Crystal  Space group  Theory  Remark  Cell volume per atom [Å³ per atom]  lab value
RbPSe6  Pca2_1  revPBE  it relaxed far from the starting structure  44.6  volume 28.92 Å³/atom (293 K, diffraction)
D024 Pd3Ti  -  vdW-DF3-opt2  -  14.8  Pd3Ti (Pm-3m): volume 13.94 Å³/atom (diffraction)